First-principles data

InLiO (P4/mmm, tetragonal) (P = 7.5 GPa) was studied in DFT (LDA), where its frequency of the lowest Γ-point optical mode (negative values denote imaginary frequencies) equals 75.73 cm-1. wurtzite ZnO (P63mc) (+1% uniaxial strain along [11-20], other dimensions held) was studied in Tersoff (force field), where its frequency of the lowest Γ-point optical mode (negative values denote imaginary frequencies) equals 126.5 cm-1. Measurements on unstrained Si3N4 (P63/m) find an electronic permittivity of 4. willemite-II silicon nitride (+3% (111) biaxial strain, out-of-plane dimension fixed) was studied in DFT-PBE, where its frequency of the lowest Γ-point optical mode (negative values denote imaginary frequencies) equals 276.0 cm-1 and its average high-frequency dielectric constant equals 4.857. Within GFN1-xTB (tight binding), 2H-indium(III) arsenide (uniaxial ε_[1-100] = +2%, ε⊥ = 0) is found to have a frequency of the lowest Γ-point optical mode (negative values denote imaginary frequencies) of 20.37 cm-1. Within DFT-PBEsol, MgZnSnO4 (Imma) is found to have a frequency of the lowest Γ-point optical mode (negative values denote imaginary frequencies) of 121.5 cm-1. Within PBEsol+D3(BJ), a sheet of CaH2O2 is found to have a frequency of the lowest Γ-point optical mode (negative values denote imaginary frequencies) of 241.3 cm-1. HfSn₂SiO₈ (Pmmm, orthorhombic) was studied in DFT-PBEsol, where its frequency of the lowest Γ-point optical mode (negative values denote imaginary frequencies) equals 73.42 cm-1. SiGe (Pmma) was studied in DFT-PBE, where its frequency of the lowest Γ-point optical mode (negative values denote imaginary frequencies) equals 98.31 cm-1. Within SevenNet-0 (machine-learned potential), Cd₂Ge₂N₃I₃ (R3, rhombohedral) is found to have a frequency of the lowest Γ-point optical mode (negative values denote imaginary frequencies) of -43.62 cm-1. Within EAM (force field), CoCuAl (Fmmm, orthorhombic) (remark: doubtful: it relaxed to a cell whose proportions differ from the given one's by over 8%) is found to have a frequency of the lowest Γ-point optical mode (negative values denote imaginary frequencies) of -29.60 cm-1. HfZr₂N₃ (P-3m1, trigonal) was studied in SevenNet-l3i5 (machine-learned potential), where its frequency of the lowest Γ-point optical mode (negative values denote imaginary frequencies) equals 102.8 cm-1. Ga2CS (P3m1) was studied in DFT (LDA), where its frequency of the lowest Γ-point optical mode (negative values denote imaginary frequencies) equals 99.94 cm-1, its average high-frequency dielectric constant equals 8.176 and its direction-averaged n(0) equals 2.859. Within MACE-MPA-0 (machine-learned potential), BaZrIr₆Si₄ (P6/mmm, hexagonal) is found to have a frequency of the lowest Γ-point optical mode (negative values denote imaginary frequencies) of -78.45 cm-1. CaZnO₂ (C2/m, monoclinic) was studied in MACE-MPA-0 (machine-learned potential), where its frequency of the lowest Γ-point optical mode (negative values denote imaginary frequencies) equals -91.66 cm-1. Within vdW-DF-cx, WC-type molybdenum mononitride (P-6m2, hexagonal) (+2.4% isotropic strain within the (0001) plane) is found to have a frequency of the lowest Γ-point optical mode (negative values denote imaginary frequencies) of 466.5 cm-1. Within DFT (LDA), Pb₃Si (P-4m2, tetragonal) is found to have a frequency of the lowest Γ-point optical mode (negative values denote imaginary frequencies) of 23.15 cm-1.